Computed values

| Compound | Space group | Case | Method | Remark | Result | experiment |
|---|---|---|---|---|---|---|
| monoclinic MgZnSe2 | Cm, no. 8 | -1.2% uniaxial strain along [001] | LDA | - | electron band mass 0.13 m0 | - |
| Rb2MnTe2 | Ibam | -2.25% biaxial strain in the (001) plane, other dimensions held | PBEsol | - | magnetic moment per atom 1.00 μB per atom | - |
| NiClI | - | sheet | WC | - | magnetic moment per atom 0.66 μB per atom | - |
| hexagonal AgCuAl2 | P-6m2, no. 187 | - | PBEsol | - | electronic density of states near the Fermi level (within about 0.2 eV) 0.254 states/eV per atom; ⟨vF⟩ 8.884 10⁵ m/s | - |
| beta-brass (CuZn) | - | - | PBE | - | bulk elastic modulus 115 GPa | bulk modulus = 116.2 GPa (from measured elastic constants) |
| trigonal Cd5HgSe5Te | P3m1, no. 156 | - | LDA | - | average volume per atom 28.6 Å3/atom | - |
| trigonal Cd2SSe | P3m1, no. 156 | - | PET-MAD-S 1.6 (machine-learned potential) | - | formation energy per atom -0.79 eV atom⁻¹ | - |
| Ga3As2Sb | P3m1 | - | SCAN | doubtful: it includes the strain energy of another functional's geometry | formation energy per atom -0.28 eV atom⁻¹ | - |
| RePdAgIn | F-43m | - | PBEsol | - | lowest zone-center optical phonon frequency (negative if imaginary) 104.3 cm^-1 | - |
| tetragonal GeZr3O8 | P-4m2, no. 115 | - | PBEsol | - | formation energy per atom -2.96 eV atom⁻¹ | - |
| orthorhombic Mg4CaO5 | Immm, no. 71 | - | PBE+D3 | - | hole effective mass mh* harmonically averaged over directions 0.833 m0 | - |
| antiperovskite Ca3PbO | Pm-3m, no. 221 | - | r2SCAN | - | average volume per atom 22.9 Å3/atom | volume = 22.77 Å³/atom (diffraction) |